Simulation summary

| formula | symmetry | case | method | calculated bandgap [eV] | measured |
|---|---|---|---|---|---|
| orthorhombic BaBr2 | Pnma | (001) surface, 4.9 Å film | PBE0@PBE | 6.96 | - |
| ordered WS0.5SeTe0.5 | Cm | nanosheet, 2 layers | HSE06@PBE | 1.20 | - |
| ordered ZnS0.75Se0.125Te0.125 | Cm | - | PBE0@PBE | 2.59 | - |
| (11-20) InKS2 surface | R-3m | 7.8 Å film | HSE06@PBE | 3.37 | - |
| ordered Sc2Se1.5Te1.5 | P2/m | nanosheet, 2 layers | PBE+D3(BJ) | 0.46 | - |
| cubic diamond (carbon) | - | - | DFT (LDA) | 4.30 | band gap = 5.45 eV (diamond, undoped) |
| GaAl2P3 | P3m1 | - | WC | 1.45 | - |
| SiH | P-3m1 | - | HSE06@PBE | 2.73 | - |
| ordered MgHf0.5Ti0.5O3 | P4/mmm | - | LAK | 1.93 | - |
| (110) Nowotny–Juza lithium zinc nitride surface | - | 10.4 Å film | HSE06@PBE | 1.50 | bulk LiZnN (F-43m): band gap = 1.91 eV (at an unstated temperature) |
| hafnium trisulfide (HfS3) | P2_1/m | nanosheet, 1 layer | optB88-vdW | 1.07 | bulk HfS3 (P21/m): band gap = 1.95 eV |
| GaIn2Se3 | P1 | nanosheet, 1 layer | DFT (r2SCAN) | 2.15 | - |
| (100) NiCoSi4 surface | C2/m | 18.5 Å film | DFT (PBEsol) | 0.00 | - |
| iron(II) sulfide (FeS) | - | nanosheet | WC | 0.00 | - |
| (11-20) ordered Al0.5In0.5CuO2 surface | P-3m1 | 6.2 Å film | hybrid DFT (HSE06) | 1.68 | - |
| B2 CoAl | Pm-3m | (110) surface, 8.1 Å film | DFT (r2SCAN) | 0.00 | bulk CoAl (Pm-3m): band gap = 0 eV (metallic, no gap) |